Simulation summary

- pyrite-type TiO2 (Pa-3): r2SCAN meta-GGA (remark: without LO-TO splitting) highest optical phonon frequency at Γ 686 cm⁻¹ [measured: TiO2 (rutile, P42/mnm): highest zone-centre phonon = 826 cm⁻¹ (B2g, highest Raman-active mode)]
- triclinic MgBeGe2As3P (P1): DFT (PBEsol) (remark: doubtful) static relative permittivity 15
- orthorhombic scandium indium zinc selenide ScInZnSe3 (Cmcm), biaxial ε∥ = -1%, (010) plane: r²SCANh average volume per atom 25 Å^3/atom
- rhombohedral ordered Cs0.5K0.5InCl3 (R3): WC electron effective mass 0.46 m0
- Heusler ZrAu2In: WC minimum optical phonon frequency ω_min at the Γ point (imaginary modes negative) 92.61 cm⁻¹
- NiAs-type NiTe (P63/mmc): r2SCAN meta-GGA average volume per atom 18 Å^3/atom [measured: volume = 18.15 Å³/atom (diffraction)]
- InAl2BN4 (P-42m), +3.6% uniaxial strain along [001]: HSE06 hybrid DFT calculated band gap 3.4 eV
- rhombohedral ordered Mg0.75Zn0.25Se (R-3m): r2SCAN meta-GGA minimum optical phonon frequency ω_min at the Γ point (imaginary modes negative) 50.86 cm⁻¹
- rhombohedral Hg4Zn3Se2Te5 (R3m): DFT-LDA average volume per atom 29 Å^3/atom
- trigonal magnesium cadmium oxide Mg2CdO3 (P-3m1), (10-10) in-plane biaxial strain of +1.6%, no out-of-plane cell relaxation: PET-MAD-S 1.6 (machine-learned potential) energy difference ΔE with respect to the unstrained lattice 5.974 meV atom⁻¹, average in-plane stress (tensile positive) 5.488 GPa
- hexagonal W-Pt-Cu compound WPtCu (P-6m2): SCAN+rVV10 average volume per atom 14 Å^3/atom
- orthorhombic Cd5Hg2S6Se (Imm2), [100] axis strained by +2%, remaining dimensions unchanged: PET-OMat-S (machine-learned potential) (remark: without LO-TO splitting) highest optical phonon frequency at Γ 261 cm⁻¹
- zinc-blende HgTe: r2SCAN meta-GGA vL (polycrystal) 2.754 km/s, transverse acoustic velocity vT in polycrystalline form 1.331 km/s, θD^el 135.4 K [measured: longitudinal speed of sound = 2.76 km/s (298 K), Debye temperature = 141.5 K]
- Ge2Sn5Si (Cmm2), +3% biaxial strain in the (001) plane, other dimensions held: SevenNet-0 (machine-learned potential) (remark: without LO-TO splitting) highest optical phonon frequency at Γ 297 cm⁻¹
- LiCa2Mg3Au6 (Cmmm): MACE-MPA-0 (machine-learned potential) (remark: doubtful: the cell and its end members may not have kept one structure) mixing energy relative to CaMgAu2 and LiMgAu2 in the P4/mmm structure 17.01 meV atom⁻¹
- BeAu2SiS4 (I-4): r2SCAN meta-GGA average volume per atom 19 Å^3/atom
- chalcopyrite MgSiAs2 (I-42d): DFT-LDA average volume per atom 23 Å^3/atom
- hexagonal RbSrCO3F (P-6m2), biaxial ε∥ = +1%, (10-10) plane: MS0 calculated band gap 4.8 eV
- tetragonal lithium strontium gold oxide LiSr2AuO4 (P4/mmm): DFT (PBEsol) elastic tensor component C13 32.59 GPa, elastic tensor component C33 163.9 GPa, elastic tensor component C44 38.26 GPa, VRH Poisson's ratio 0.279, vL (polycrystal) 4.924 km/s, transverse acoustic velocity vT in polycrystalline form 2.725 km/s
- hexagonal scandium zirconium germanide ScZr2Ge6 (P6/mmm): SCAN+rVV10 (remark: doubtful: it includes the strain energy of another functional's geometry) E_form -0.3 eV/atom
- monoclinic Sn2TeSe5S (Cm): DFT-LDA average volume per atom 25 Å^3/atom
- tetragonal AgAl3As2Te2 (P-4m2), biaxial ε∥ = -0.8%, (100) plane: DFT (PBEsol) average volume per atom 26 Å^3/atom
- tetragonal Mo-Pt compound MoPt2 (I4/mmm): GAM (remark: without LO-TO splitting) highest optical phonon frequency at Γ 183 cm⁻¹
- rhombohedral vanadium boride VB2 (R-3m), [0001] axis strained uniaxially by +1.6%: vdW-DF3-opt1 density of states N(E) averaged over approximately EF ± 0.2 eV 0.203 states/eV per atom